According to HSE, kesterite CuAgZnSnS4 has a computed bandgap energy of 1.22 eV. Experiment gives CuAgZnSnS4 (I-4) a band gap of 1.57 eV (film, reflectance).
At the HSE level, zinc-blende SiGe (space group F-43m) (at 4.5 GPa) shows a computed bandgap energy of 1.06 eV. As measured, Si0.5Ge0.5 (alloy, amorphous) has an optical gap of 1.45 eV (film, hydrogenated a-Si,Ge:H, about 50 at.% Ge, glow discharge, Tauc plot).
According to r²SCAN, FrLiCdTeSe (space group C222_1, No. 20) has a computed bandgap energy of 1.99 eV.
At the HSE level, Li3TaO4 (space group C2/m, No. 12) (biaxial ε_∥ = -1%, (001) plane) shows a computed bandgap energy of 3.96 eV. In experiments on unstrained Li3TaO4 (alloy, Fm-3m), the band gap is 4.65 eV.
According to HISS+SOC, BaLiCuSi (space group R3m, No. 160) (constrained to the BaPdCuSi lattice) has a computed bandgap energy of 0.00 eV.
At the GGA-PBEsol level, orthorhombic PtSi (space group Pnma, No. 62) (ε = +2% along [001], all other strain components zero) shows a computed bandgap energy of 0.00 eV. In the lab, unstrained PtSi (B31, Pnma) shows a band gap of 0 eV (a metal, no gap).
According to DFT-LDA, Hf2Zr3VN6 (space group P-62m, No. 189) has a computed bandgap energy of 0.00 eV.
According to HSE06+D3, COS (space group R3m, No. 160) (pressurized to 4.5 GPa) has a computed bandgap energy of 5.45 eV.
According to optB88-vdW, Li2ZnGeSe4 (space group Pc) has a computed bandgap energy of 1.65 eV. Experiment gives it a band gap of 1.86 eV (monoclinic).
At the GGA-PBEsol level, IrNi2InB (space group P4/mmm, No. 123) shows a computed bandgap energy of 0.00 eV.
According to HISS, MoGeSi (space group I4mm, No. 107) has a computed bandgap energy of 0.00 eV.
At the WC level, BaAu2P2 (space group I4/mmm, No. 139) shows a computed bandgap energy of 0.00 eV.
At the GGA-PBEsol level, Zr4SiC2S (space group P-6m2) shows a computed bandgap energy of 0.00 eV.
According to HSE, PtCd5 (space group Cmmm) (on the lattice of PtAu5) has a computed bandgap energy of 0.00 eV.
At the r²SCAN level, Sc3ZrAs2 (space group P-4m2, No. 115) shows a computed bandgap energy of 0.00 eV.
At the revM06 level, Cs2InBiI6 (space group R-3, No. 148) shows a computed bandgap energy of 2.46 eV.
According to DSH, SiO2 (space group P1, No. 1) has a computed bandgap energy of 11.09 eV. In experiments on SiO2 (hexagonal, P3121), the band gap is 8.9 eV (direct).
At the vdW-DF3-opt2 level, HgAg2I4 (space group I-42m, No. 121) shows a computed bandgap energy of 0.88 eV. Experiment gives HgAg2I4 (I-4) a band gap of 2.45 eV (nanostructure, diffuse reflectance).
At the WC level, Cd3Sn3S4Se2 (space group P3m1, No. 156) shows a computed bandgap energy of 0.00 eV.
At the rVV10 level, Re3MoSe2Te6 (space group P3m1, No. 156) shows a computed bandgap energy of 0.00 eV.
At the M08-SO level, ordered Mg0.4Cd0.6S (space group Imm2, No. 44) shows a computed bandgap energy of 4.29 eV.
According to HSE, B3Al2As4Sb (space group R3m, No. 160) has a computed bandgap energy of 0.94 eV.
According to GGA-PBEsol, LaRhTe (space group F-43m, No. 216) (constrained to the ScRhTe lattice) has a computed bandgap energy of 0.84 eV.
At the evGW@r²SCAN level, Ba3Sc4O9 (space group R-3, No. 148) shows a computed bandgap energy of 5.57 eV.